Task: estimate the PET-OMAD-S (machine-learned potential) result for Sn$_{4}$C$_{3}$Ge (P$\bar{4}$m2).
Answer: lowest zone-center optical phonon frequency (negative if imaginary) 65.14 1/cm

Q: What does PBE give for Sn2ZrTiO6 (Pmm2) (remark: doubtful)?
A: The m$_{h}$* (harmonic average over directions) is 0.481 m_0.

Task: estimate the PBEsol result for MnP-type nickel monosilicide (biaxially strained by +0.5% in the (001) plane).
Answer: distance from silicon to the furthest atom in its first coordination sphere 2.676 angstrom and perpendicular strain ε$_{⊥}$ along the (001) normal -0.523 %

Q: What does PBE+U give for CsCrAs$_{2}$O$_{7}$ (P$\bar{1}$)?
A: The net spin moment is 0.3 μ_B/atom.

Q: What does r²SCAN give for SnGeSi$_{12}$ (R3m) (remark: doubtful: so small a gap may close between the k-points)?
A: The calculated bandgap is 0.0 eV.

Q: What does PBEsol give for CuAuZn$_{2}$Ge$_{2}$ (R3m) (-3% axial strain in the [0001] direction)?
A: The lattice parameter along the a axis is 4.185 angstrom, the c is 20.02 angstrom, the D$_{calc}$ is 8.804 g/cc, the nearest-neighbor distance averaged over all atoms is 2.475 angstrom, the shortest Ge–X distance (X in the first shell) is 2.402 angstrom and the distance from germanium to the furthest atom in its first coordination sphere is 3.039 angstrom.

Q: What does AM05 give for corderoite (Hg$_{3}$S$_{2}$Cl$_{2}$)?
A: The mean atomic volume is 26 Å³ per atom.
As measured, it has a volume of 25.52 Å³/atom (diffraction).

Q: What does PBE give for ordered Hf$_{0.25}$Zr$_{0.5}$Ti$_{0.25}$O$_{2}$ (Cmm2) (-4.5% biaxial strain in (001), no Poisson relaxation)?
A: The calculated bandgap is 3.0 eV.

Q: What does MACE-MPA-0 (machine-learned potential) give for Cd$_{7}$Sn (P4/mmm)?
A: The ΔE$_{f}$ is 0.0 eV atom⁻¹.

Task: estimate the r²SCAN result for zinc-blende FeN (F-43m) (+1.5% biaxial strain in the (001) plane) (remark: without LO-TO splitting).
Answer: highest phonon wavenumber at q = 0 (without LO–TO splitting) 654 1/cm

Task: estimate the GLLB-SC result for KO$_{3}$Br (R3m) (biaxially strained by -1% in the (0001) plane).
Answer: m$_{e}$* 0.95 m_0

Task: estimate the PBEsol result for a nanosheet of W$_{2}$SnS$_{5}$Se.
Answer: calculated bandgap 0.0 eV